Simulation summary

## CsInBiH (P3m1, #156)
PBEsol results
enthalpy of formation: -0.3 eV per atom

## In2AlGa3As6 (P1, #1)
optB88-vdW results
remark: doubtful: it includes the strain energy of another functional's geometry
enthalpy of formation: -0.3 eV per atom

## Mg4Hg2Se2TeS3 (C2, #5)
PBEsol results
bulk modulus B_0: 50 GPa

## PbGe5P6 (Cm, #8)
r²SCAN+D3(BJ) results
wavenumber of the lowest-lying optical phonon at the Brillouin zone centre (negative if imaginary): 54.71 cm-1

## LaIr2Al2B (P4/mmm, #123)
HSE06 results
density of states N(E) averaged over approximately E_F ± 0.2 eV: 0.391 states/eV per atom

## AgAu5Cd2 (I4/mmm, #139)
PET-MAD-S 1.6 (machine-learned potential) results
atomic volume: 18 Å³/atom

## K2HSBr (P2_1/m, #11)
PBEsol results
remark: without LO-TO splitting
ω_max(Γ): 2562 cm-1

## ZnSe, at a pressure of 2 GPa
optB88-vdW results
remark: without LO-TO splitting
ω_max(Γ): 206 cm-1
lab value: ZnSe (zinc blende, F-43m) at ambient pressure: highest zone-centre phonon = 205 cm⁻¹ (powder, 300 K, Raman scattering)

## L12 Fe3Pt (Pm-3m), +2.4% biaxial strain in the (110) plane
HSE06 results
net spin moment: 2.5 μ_B/atom
lab value: unstrained Fe3Pt (Cu3Au (L1_2) type, ordered, Pm-3m): saturation moment per atom = 2.2 μB (extrapolated to 0 K, magnetization)

## SrCa2Zn2 (Cmmm, #65)
r2SCAN results
wavenumber of the lowest-lying optical phonon at the Brillouin zone centre (negative if imaginary): 70.26 cm-1

## HfSSe (P3m1, #156), -2.4% biaxial (0001) strain at constant perpendicular cell length
r²SCAN+D3(BJ) results
E(ε) − E(0): 14.90 meV atom⁻¹
mean in-plane stress σ_∥ (positive = tensile): -4.394 GPa

## SnO2 (P3_221, #154)
HSE06 results
remark: doubtful: it includes the strain energy of another functional's geometry
enthalpy of formation: -1.4 eV per atom
lab value: SnO2 (tetragonal, P42/mnm): formation enthalpy = -581 kJ/mol (293 K)